At the optB88-vdW level, SnReS4 (P-6m2) (+3% uniaxial strain along [1-100], other dimensions held) shows a near-Fermi-level density of states (DOS, window half-width ≈ 0.2 eV) of 0.332 states/eV per atom.

At the SevenNet-l3i5 (machine-learned potential) level, PdCoSi2 (Pmc2_1) shows a Hill-averaged shear modulus GH of 41.56 GPa, an aggregate Young's modulus Y (VRH) of 114.6 GPa, a Poisson's ratio (Voigt–Reuss–Hill average) of 0.379, a polycrystalline longitudinal sound velocity of 5.588 km s⁻¹, a transverse elastic wave velocity in the polycrystal of 2.466 km s⁻¹ and a Debye characteristic temperature from elastic data of 348.4 K.

At the PBE+D3(BJ) level, In4SeS3 (P-6m2) shows a V/N of 26.9 Å³/atom.

At the DFT-PBEsol level, Sr3ZrTi2O9 (P-3m1) (shear strain of +1.5% between the [11-20] and [0001] directions) shows an electron effective mass m* of 0.58 mₑ.

At the DFT-PBEsol level, PtPd2NiSi4 (Pm) shows a V/N of 14.0 Å³/atom.

At the DFT-r2SCAN level, Sc2AlN3 (I4/mmm) (+3% uniaxial deformation along [110], cell otherwise fixed) shows a lowest optical phonon frequency at Γ (imaginary shown as negative) of -189.5 cm^-1.

At the HSE06@PBE level, Sr2HfSnO6 (I4/m) shows a calculated bandgap energy of 5.57 eV.

At the DFT-PBE level, CaMgFeH6 (F-43m) (+1.5% biaxial strain parallel to (110)) shows a V/N of 8.7 Å³/atom.

According to revPBE, Hf3ZrS8 (Pmm2) has a directional harmonic mean hole mass ⟨1/mh*⟩⁻¹ of 0.369 mₑ.

At the HSE06@PBE level, delta-GaSe (P63mc) shows a calculated direct band gap of 1.690 eV. Experiment gives GaSe (P63mc) a band gap of 2.3 eV (film, 3 layers, 77 K, scanning tunnelling spectroscopy).

At the DFT (LDA) level, Fe3AlB (Pm-3m) shows a calculated bandgap energy of 0.00 eV.

At the r2SCAN+D3(BJ) level, TeBr2 (P42/mnm) shows an electron effective mass m* of 0.47 mₑ.

At the DFT (LDA) level, Al2AsSb (P-4m2) shows a bulk modulus of 64 GPa.

At the DFT-PBE level, an isolated sheet of HfSeO (strained +0.5% along both in-plane axes) shows a lowest optical phonon frequency at Γ (imaginary shown as negative) of 124.1 cm^-1.

According to DFT-PBE, BaSrZr2O6 (P4/mmm) (remark: doubtful: it includes the strain energy of another functional's geometry) has a heat of formation of -3.36 eV/atom.

At the DFT-r2SCAN level, Ge2Si (I-4m2) (-2% biaxial strain in the (110) plane) shows a lowest optical phonon frequency at Γ (imaginary shown as negative) of 85.62 cm^-1.

At the DFT-PBEsol level, Ta2CGe (R-3m) shows a heat of formation of -0.44 eV/atom.

According to PBE+D3, Rb2PbO3 (Cmcm) (+1.6% uniaxial deformation along [100], cell otherwise fixed) has an E_strained − E_unstrained of 1.099 meV/atom and a uniaxial stress (tension positive) of 0.992 GPa.

According to DFT-r2SCAN, HgZnSe2 (P3m1) (+1.6% biaxial strain parallel to (0001)) has an E_strained − E_unstrained of 3.683 meV/atom and an average in-plane stress (tensile positive) of 1.435 GPa.

According to DFT-PBEsol, TaNbN2 (P3m1) (ε_[11-20] = +2%, uniaxial) has a near-Fermi-level density of states (DOS, window half-width ≈ 0.4 eV) of 0.198 states/eV per atom, an E_strained − E_unstrained of 6.870 meV/atom and a uniaxial stress (tension positive) of 10.45 GPa.

According to PET-MAD-S 1.6 (machine-learned potential), SnGeO4 (Cmmm) (+0.5% biaxial strain in the (001) plane) (remark: without LO-TO splitting) has a highest phonon wavenumber at q = 0 (without LO–TO splitting) of 793 cm^-1.

At the PET-MAD-S 1.6 (machine-learned potential) level, In2TeS (Fmmm) ((001) plane strained biaxially by +1.6%, remaining dimensions unchanged) shows an E_strained − E_unstrained of 2.686 meV/atom and an average in-plane stress (tensile positive) of 0.889 GPa.

At the DFT-PBEsol level, InSc2N3 (I4/mmm) shows a heat of formation of -1.32 eV/atom.

At the DFT-r2SCAN level, Mg2Cd2ZnHgTe6 (C2) (-0.5% biaxial strain in the (100) plane) shows a V/N of 33.5 Å³/atom.

At the PBE+U level, Fe3Ta4O13 (Cm) shows a heat of formation of -2.68 eV/atom.

At the rev-vdW-DF2 level, FeNiP2S6 (C2) shows a total magnetic moment per atom of 0.20 μB per atom.

At the DFT-PBE level, Cr2Te3 (chromium(III) telluride) (R-3) shows a heat of formation of -0.21 eV/atom.

According to WC, Cr4GaAlC2 (P-6m2) (-0.5% biaxial strain parallel to (0001)) has a near-Fermi-level density of states (DOS, window half-width ≈ 0.2 eV) of 0.834 states/eV per atom.

According to DFT-PBEsol, In2GaAl3N6 (Cm) (shear strain of +4.5% between the [100] and [010] directions) has an electron effective mass m* of 0.20 mₑ.

According to DFT-HSE06, AlPS4 (P-42c) (+2.4% biaxial strain in the (001) plane, other dimensions held) has a calculated bandgap energy of 3.66 eV.

According to PET-OMat-S (machine-learned potential), PtSnReS6 (P3m1) (remark: doubtful: it includes the strain energy of another functional's geometry) has a heat of formation of -0.25 eV/atom.

According to DFT (LDA), an isolated sheet of VSnS2Se2 has a heat of formation of -0.50 eV/atom.